Computed values

[PBE+D3(BJ)] WMoS4 [P-6m2], +1% uniaxial strain along [1-100]: strain-induced change in total energy = 1.103 meV per atom, uniaxial stress (+ tensile, − compressive) = 2.203 GPa
[GGA-PBE] C2 Ge1 Pb3 [#119] (remark: without LO-TO splitting): highest-frequency Γ mode without LO–TO splitting = 447 cm-1
[GGA-PBEsol] Au2 In3 Pd1 [#156]: volume per atom = 20.9 Å³/atom
[PET-OMat-S (machine-learned potential)] Ge2 Pd1 Zr1 [#26]: modulus of rigidity (Hill average) = 38.49 GPa, VRH-averaged elastic modulus E = 103.7 GPa, VRH Poisson's ratio = 0.346, speed of sound (longitudinal, polycrystalline) = 4.563 km s⁻¹, S-wave velocity of the polycrystalline material = 2.211 km s⁻¹, elastic-constant Debye temperature TD = 281.9 K
[LDA] C2 Si1 Zr1 [#8]: electron band mass = 2.37 m₀
[GW (G0W0 from PBE)] Al1 Ba1 H1 Si1 [#156]: calculated direct band gap = 1.649 eV
[r2SCAN+rVV10] vanadium disulfide (VS2) [#164] (remark: doubtful: it includes the strain energy of another functional's geometry): enthalpy of formation = -1.05 eV per atom
[LDA] Ni3 Pd1 Si4 [#6], biaxial ε∥ = +3%, (001) plane: calculated E_gap = 0.00 eV
[LDA] TiVO4 [Pnc2]: magnetization M = 0.17 μB/atom
[GGA-PBEsol] AgCu2Al3O6 [C2/m]: electron band mass = 0.62 m₀
[GGA-PBE] Ga3Al2Sb5 [R3m], at 3 GPa: electron band mass = 0.03 m₀
[GFN1-xTB (tight binding)] Ga2 In3 P5 [#160], uniaxially strained by +1.5% along [11-20]: volume per atom = 24.8 Å³/atom
[optB86b-vdW] bcc iron: magnetization M = 2.12 μB/atom; vs lab value: saturation moment per atom = 2.2 μB (bcc)
[HSE06@PBE] vacancy-ordered double perovskite Cs2TeCl6 [Fm-3m], +2% biaxial strain in the (001) plane: calculated direct band gap = 3.678 eV
[PBE+U] perovskite dysprosium orthoferrite: enthalpy of formation = -2.90 eV per atom; vs lab value: formation enthalpy = -1379 kJ/mol (compiled experimental thermochemistry)
[RPBE] Al3 B5 C1 [#38] (remark: doubtful: it includes the strain energy of another functional's geometry): enthalpy of formation = 0.13 eV per atom
[RPBE+D3] InGa2N2Sb [Imm2]: density of states within about 0.2 eV of the Fermi energy = 0.182 states/eV per atom
[MACE-MPA-0 (machine-learned potential)] C1 Si11 [#156]: volume per atom = 18.9 Å³/atom
[optB88-vdW] zinc-blende SiGe [F-43m]: modulus of rigidity (Hill average) = 55.92 GPa, VRH-averaged elastic modulus E = 132.9 GPa
[LAK] C36 Laves phase NbCo2, external pressure of 20 GPa: calculated E_gap = 0.00 eV; vs lab value: NbCo2 (MgCu2 type, Fd-3m) at ambient pressure: band gap = 0 eV (a metal, no gap)
[optB88-vdW] Pt2SSeTe2 [Pm]: volume per atom = 23.3 Å³/atom
[MACE-MPA-0 (machine-learned potential)] Mo1 Nb1 [#65]: volume per atom = 16.8 Å³/atom
[GGA-PBEsol] Ca1 Cl6 Mg2, two-dimensional crystal: enthalpy of formation = -2.08 eV per atom
[GGA-PBEsol] Mo1 Ta2 [#164] (remark: without LO-TO splitting): highest-frequency Γ mode without LO–TO splitting = 203 cm-1